* Al3 Se2 (R$\bar{3}$m): BEEF-vdW electronic density of states near the Fermi level (within about 0.2 eV) 0.291 states/eV per atom
* V4TiC5 (R-3m), +2% biaxial strain in the (0001) plane: r2SCAN+D3(BJ) electronic density of states near the Fermi level (within about 0.2 eV) 0.388 states/eV per atom, energy difference ΔE with respect to the unstrained lattice 14.98 meV/atom, mean in-plane normal stress in the tension-positive convention 12.86 GPa
* S4 Te2 Ti3 (P$\bar{3}$m1): optB88-vdW electronic density of states near the Fermi level (within about 0.2 eV) 0.385 states/eV per atom
* Nb3Ru (Pm-3n), -0.5% uniaxial strain along [111]: SG4 electronic density of states near the Fermi level (within about 0.2 eV) 0.716 states/eV per atom
* Ba1 Ga2 Ni1 (Cmcm), [001]–[010] shear strain: +1.12%: PBEsol electronic density of states near the Fermi level (within about 0.2 eV) 0.598 states/eV per atom, energy difference ΔE with respect to the unstrained lattice 0.193 meV/atom, shear component of the stress tensor 0.265 GPa
* hcp Fe (P63/mmc), +2.4% shear strain between [11-20] and [1-100]: r2SCAN+rVV10 electronic density of states near the Fermi level (within about 0.2 eV) 1.155 states/eV per atom, average v$_{F}$ 3.729 10⁵ m/s, energy difference ΔE with respect to the unstrained lattice 3.601 meV/atom, shear component of the stress tensor 4.887 GPa
* LaCo (P63/mmc), +0.5% biaxial strain in the (0001) plane: PBEsol electronic density of states near the Fermi level (within about 0.2 eV) 0.681 states/eV per atom, average v$_{F}$ 3.742 10⁵ m/s, spin polarization near E$_{F}$ 5.85 %, maximum local spin moment 0.701 Bohr magnetons, MCA energy (positive for easy-axis anisotropy) -0.266 meV/atom, MAE per unit volume (positive for easy-axis anisotropy) -1.969 MJ/m³
* Hf4 N1 (Cmce), at 10 GPa: r2SCAN electronic density of states near the Fermi level (within about 0.2 eV) 0.508 states/eV per atom
* Co4 Ir3 (Immm): PBEsol+SOC electronic density of states near the Fermi level (within about 0.2 eV) 1.310 states/eV per atom, maximum local spin moment 1.090 Bohr magnetons, largest single-atom μ$_{orb}$ (magnitude) 0.067 Bohr magnetons
* Nb2 Ni1 V1 (Ama2), +1.6% strain along [010], no Poisson relaxation: PBEsol electronic density of states near the Fermi level (within about 0.2 eV) 1.366 states/eV per atom, energy difference ΔE with respect to the unstrained lattice 3.666 meV/atom, axial stress under uniaxial loading (tensile positive) 4.789 GPa
* Co1 Fe4 Ni2 Pd1 (I4/mmm): r2SCAN electronic density of states near the Fermi level (within about 0.2 eV) 0.737 states/eV per atom, spin polarization near E$_{F}$ -63.58 %, maximum local spin moment 2.899 Bohr magnetons
* Cu3 Ti2 (P4/nmm): LDA electronic density of states near the Fermi level (within about 0.2 eV) 0.618 states/eV per atom, maximum local spin moment 0.002 Bohr magnetons
* Ge2 Hf1 (Cmcm), -3% axial strain in the [100] direction: PBEsol electronic density of states near the Fermi level (within about 0.2 eV) 0.277 states/eV per atom, energy difference ΔE with respect to the unstrained lattice 8.024 meV/atom, axial stress under uniaxial loading (tensile positive) -4.868 GPa
* Co3 Fe2 Ge1 (P$\bar{3}$m1): PBEsol electronic density of states near the Fermi level (within about 0.2 eV) 0.895 states/eV per atom, spin polarization near E$_{F}$ -58.43 %, maximum local spin moment 2.725 Bohr magnetons, MCA energy (positive for easy-axis anisotropy) -0.021 meV/atom, MAE per unit volume (positive for easy-axis anisotropy) -0.298 MJ/m³, local orbital moment on the most magnetic species 0.061 Bohr magnetons
* FeB-type TiSi (Pnma), [001]–[010] shear strain: +4.5%: HSE06 electronic density of states near the Fermi level (within about 0.2 eV) 0.197 states/eV per atom, energy difference ΔE with respect to the unstrained lattice 9.597 meV/atom, shear component of the stress tensor 4.654 GPa
* V6CrGe (Pm-3), at 3 GPa: rev-vdW-DF2 electronic density of states near the Fermi level (within about 0.2 eV) 0.842 states/eV per atom
* L11 PtCo (R-3m): PBEsol electronic density of states near the Fermi level (within about 0.2 eV) 1.010 states/eV per atom, average v$_{F}$ 4.102 10⁵ m/s, spin polarization near E$_{F}$ -64.26 %, maximum local spin moment 1.930 Bohr magnetons [experiment: PtCo (P4/mmm): ordered moment 1.7 μB (powder, for Co, neutron diffraction)]
* Co1 Sc1 Si2 Ta1 (C2/m), at 8 GPa: PBEsol electronic density of states near the Fermi level (within about 0.2 eV) 0.664 states/eV per atom
* Fe1 O1 (P6$_{3}$mc), in the CoO lattice: r2SCAN+SOC electronic density of states near the Fermi level (within about 0.2 eV) 0.205 states/eV per atom, maximum local spin moment 3.618 Bohr magnetons, largest single-atom μ$_{orb}$ (magnitude) 0.040 Bohr magnetons [experiment: Fe1 O1 (Fm-3m): ordered moment 4.03 μB (for Fe, for the composition Fe₀.₉₉O, at 8 K, by neutron diffraction, on a powder)]
* Ca5 Ga4 Sn1 (P4/mmm): LDA electronic density of states near the Fermi level (within about 0.2 eV) 0.437 states/eV per atom
* Mn3Sn2O2 (R-3m): PBEsol electronic density of states near the Fermi level (within about 0.2 eV) 0.334 states/eV per atom, spin polarization near E$_{F}$ -81.70 %, maximum local spin moment 1.724 Bohr magnetons
* Au1 Pd3 Ti4 (Pm), in the Zr$_{4}$Pd$_{3}$Au lattice: PBEsol electronic density of states near the Fermi level (within about 0.2 eV) 1.330 states/eV per atom
* Fe3 Ir1 Si4 (R3): PBEsol electronic density of states near the Fermi level (within about 0.2 eV) 0.709 states/eV per atom, spin polarization near E$_{F}$ 32.79 %, maximum local spin moment 0.408 Bohr magnetons
* PtCo3Al4 (P4/mmm): PBEsol electronic density of states near the Fermi level (within about 0.2 eV) 0.340 states/eV per atom, modulus of rigidity (Hill average) 108.4 GPa, Young's modulus E in the Hill approximation 274.7 GPa, elastic modulus C$_{11}$ 358.9 GPa, elastic modulus C$_{12}$ 88.62 GPa, elastic modulus C$_{13}$ 152.9 GPa
* Ba1 N3 Ru1 (Pmc2$_{1}$): vdW-DF-cx electronic density of states near the Fermi level (within about 0.2 eV) 0.274 states/eV per atom
* Pt4 Ru5 (I4/mmm): BLYP (remark: doubtful: the k-mesh, or the interpolation on it, may be too coarse) electronic density of states near the Fermi level (within about 0.2 eV) 1.196 states/eV per atom
* B1 Ca1 Pb2 Ru2 (P4/mmm), in the CaRu$_{2}$BGe$_{2}$ lattice: BLYP electronic density of states near the Fermi level (within about 0.2 eV) 0.395 states/eV per atom
* Cd6 La1 Sc1 (P4/mmm): TM electronic density of states near the Fermi level (within about 0.2 eV) 0.400 states/eV per atom
* AgAu5In2 (Pmm2): PBEsol electronic density of states near the Fermi level (within about 0.2 eV) 0.312 states/eV per atom
* Cr1 Fe3 (Pm$\bar{3}$n): r2SCAN (remark: doubtful) electronic density of states near the Fermi level (within about 0.2 eV) 0.543 states/eV per atom, spin polarization near E$_{F}$ -27.36 %, modulus of rigidity (Hill average) 104.3 GPa, Young's modulus E in the Hill approximation 251.0 GPa, elastic modulus C$_{11}$ 368.0 GPa, elastic modulus C$_{12}$ 27.25 GPa
* Ge3 Nb2 Si3 Zr1 (C2): r2SCAN+SOC electronic density of states near the Fermi level (within about 0.2 eV) 0.222 states/eV per atom
* Co1 Pt3 (P4/nmm), in the CoMn$_{3}$ lattice: HSE06 electronic density of states near the Fermi level (within about 0.2 eV) 0.610 states/eV per atom, spin polarization near E$_{F}$ -5.60 %